Computed values

Formula & Space group & Method & Volume [Å³ per atom] & measured \\
\hline
Cr2UO6 & P-31m & r²SCAN+U & 11 & volume 11.07 Å³/atom (diffraction) \\
Aurivillius-phase Bi2W2O9 & Pbcn & DFT (r2SCAN) & 14 & volume 13.41 Å³/atom (298 K, diffraction) \\
Mg2Ni3Zn & R-3m & DFT (r2SCAN) & 13 & - \\
Hf2InN & P63/mmc & DFT (r2SCAN) & 17 & - \\
BaTi3Nb4O17 & Cmcm & r²SCANh & 13 & - \\
In5PbSb3Te & P1 & r²SCAN+rVV10 & 36 & - \\
gamma-lithium metaborate & - & DFT (r2SCAN) & 7 & LiBO2 (P21/c): volume 9.26 Å³/atom (diffraction) \\
ordered In0.5Al0.5Sb & R3m & hybrid DFT (HSE06) & 32 & - \\
Np2Ni3Si5 & Ibam & DFT (r2SCAN) & 15 & - \\
CaZrTi2O7 & P-1 & hybrid DFT (HSE06) & 11 & - \\
Ca2Mg2CuP3 & P6_3/mmc & r²SCAN+rVV10 & 20 & - \\
Fe4RhSn & P4/mmm & DFT (r2SCAN) & 14 & - \\
Ba8Bi4O3 & C2 & r²SCAN+rVV10 & 37 & - \\
barium metatantalate (BaTa2O6) & Fm-3m & DFT (r2SCAN) & 14 & - \\
CeSc2S4 & Cmcm & DFT (r2SCAN) & 21 & - \\
Ba4O3 & R-3m & vdW-DF3-opt2 & 26 & - \\